Simulation summary

PBE+U predicts that CaCr3V4O12 (calcium chromium vanadium oxide) in P-1 has a maximum local spin moment of 3.710 Bohr magnetons.
PET-MAD-S 1.6+D3(BJ) (machine-learned potential) gives PbGeF8 in C2/m a formation enthalpy of -2.28 eV atom⁻¹.
SCAN gives CuSnO2 (copper tin oxide) in P4mm (+4.5% strain applied along the [001] axis) a near-Fermi-level density of states (DOS, window half-width ≈ 0.2 eV) of 0.347 states/eV per atom and an average Fermi velocity of 3.879 10⁵ m/s.
PET-OMat-S (machine-learned potential) predicts that Ca3Cu2FeO6 (calcium copper iron oxide) in P4/mmm has a G_VRH of 57.54 GPa, a VRH-averaged elastic modulus E of 147.2 GPa, a c11 of 243.3 GPa, a c12 of 115.1 GPa, a c13 of 40.65 GPa and a c33 of 165.1 GPa.
In the lab, YAs (Fm-3m) shows a volume of 24.21 Å³/atom (diffraction). r2SCAN predicts that rock-salt YAs in Fm-3m has a mean atomic volume of 24.7 Å³ per atom.
When unstrained Ga2O3 (β, C2/m) is measured, the band gap is 4.8 eV (298 K). HSE06@PBE predicts that monoclinic gallium oxide (+2.4% (001) biaxial strain) has a theoretical energy band gap of 3.62 eV.
PBEsol gives Ba2LiGaO4 (barium lithium gallium oxide) in P4/mmm a mass per unit volume of 5.537 g/cm^3, an average nearest-neighbor distance of 2.080 angstrom, an a-axis lattice constant of 3.977 angstrom, a unit cell dimension c of 7.874 angstrom and a mean Ga-site bond distance (CN = 6) of 2.050 angstrom.
PBE predicts that Sr2ZrHfO6 in Amm2 (at 2 GPa) has an electron band mass of 0.57 m₀.
PBEsol gives TaNb3As2N2 in Pmm2 (remark: without LO-TO splitting) a highest-frequency Γ mode without LO–TO splitting of 510 cm-1.
HSE06+D3(BJ) predicts that ordered Ge1.5Si1.5N4 in Cc (+4.5% [010]/[001] shear strain) has a theoretical energy band gap of 4.89 eV.
When VBO3 (R-3c) is measured, the volume is 8.64 Å³/atom (diffraction). PBE gives calcite-type VBO3 in R-3c (spins alternating (0001) planes) a mean atomic volume of 9.2 Å³ per atom.
PBE predicts that PbZnSe2 in P3m1 (at 4 GPa) has an electron band mass of 0.33 m₀.
HSE06@PBE gives CsGaO2 in Fd-3m a theoretical Eg^dir of 4.742 eV.
r2SCAN gives Ca3SiTe in P-6m2 a mass per unit volume of 3.027 g/cm^3, an average nearest-neighbor distance of 3.107 angstrom, an a-axis lattice constant of 4.829 angstrom, a unit cell dimension c of 7.495 angstrom and a mean Te-site bond distance (CN = 7) of 3.380 angstrom.
LDA gives MoTeO4 in Cmmm a near-Fermi-level density of states (DOS, window half-width ≈ 0.2 eV) of 0.436 states/eV per atom, a spin polarization near the Fermi level of 40.44 % and a maximum local spin moment of 1.119 Bohr magnetons.
PBE gives CrMoN2 (chromium molybdenum nitride) in P-3m1 (-1.2% (0001) biaxial strain) (remark: doubtful) an a-axis lattice constant of 2.763 angstrom, a unit cell dimension c of 5.433 angstrom, a mass per unit volume of 8.133 g/cm^3, an average nearest-neighbor distance of 2.064 angstrom, a shortest N–neighbor distance in the first coordination shell of 2.032 angstrom and a maximum first-shell bond length around nitrogen of 2.161 angstrom.
PBE predicts that half-Heusler AuMnSb (remark: not the ground state; without LO-TO splitting) has a highest-frequency Γ mode without LO–TO splitting of 136 cm-1.
PBEsol predicts that MoCrGe2S2 in P2/m (-1.5% biaxial strain in the (001) plane) has a mean atomic volume of 16.9 Å³ per atom.
r2SCAN gives MnS (manganese sulfide) in P6_3/mmc a total magnetic moment per atom of 0.00 μ_B/atom.
LDA (VWN) predicts that rhombohedral graphite (carbon) in R-3m (initialized in form 2 of R-3m) (remark: doubtful: it includes the strain energy of another functional's geometry) has a relative energy E_rel (reference: P63/mmc structure) of -2.16 meV/atom.
PBEsol predicts that TiSiN2O in Cc has a lowest ω_opt(Γ) (< 0 if imaginary) of 142.9 cm-1.
bond-order (force field) predicts that ZnCd3Te4 in P-43m has a mean atomic volume of 32.3 Å³ per atom.
rigid-ion Morse (force field) predicts that Zr2GeSiO8 in I-4 (-3% strain applied along the [100] axis) has a mean atomic volume of 10.1 Å³ per atom.
r2SCAN predicts that ordered Ta0.25Nb0.75S2 in Cmmm has a near-Fermi-level density of states (DOS, window half-width ≈ 0.4 eV) of 0.528 states/eV per atom.
Experimentally, KTaO3 (perovskite, Pm-3m) has a formation enthalpy of -1408 kJ/mol (powder, calorimetry). PW91 predicts that KTaO3 (potassium tantalate) in Cmcm has a formation enthalpy of -2.60 eV atom⁻¹.
In experiments on PtFe (P4/mmm), the net moment is 1.7 μB/atom. PBE predicts that L10 PtFe in P4/mmm has a total magnetic moment per atom of 1.71 μ_B/atom.
GFN1-xTB (tight binding) predicts that In3BP4 in R3m has a mean atomic volume of 23.1 Å³ per atom.
PET-OMat-S (machine-learned potential) gives LiAg2 in P-3m1 a G_VRH of 18.76 GPa, a VRH-averaged elastic modulus E of 50.69 GPa, a c11 of 98.00 GPa, a c12 of 49.11 GPa, a c13 of 32.18 GPa and a c33 of 90.05 GPa.
SevenNet-l3i5+D3(BJ) (machine-learned potential) gives HfZr3O8 in Immm a G_VRH of 86.63 GPa and a VRH-averaged elastic modulus E of 227.9 GPa.
PBEsol predicts that Zr2Fe2AsI in R3m (under 5 GPa pressure) has a mean atomic volume of 16.9 Å³ per atom.
LDA predicts that CdZnO2 in P3m1 (+2.25% biaxial strain in the (0001) plane, other dimensions held) has a strain energy Es of 10.01 meV/atom and a half-trace of the in-plane stress tensor (compression negative) of 5.358 GPa.
MACE-MPA-0 (machine-learned potential) gives Sc2GaAlO6 (scandium gallium aluminum oxide) in Cm a compression modulus of 128 GPa.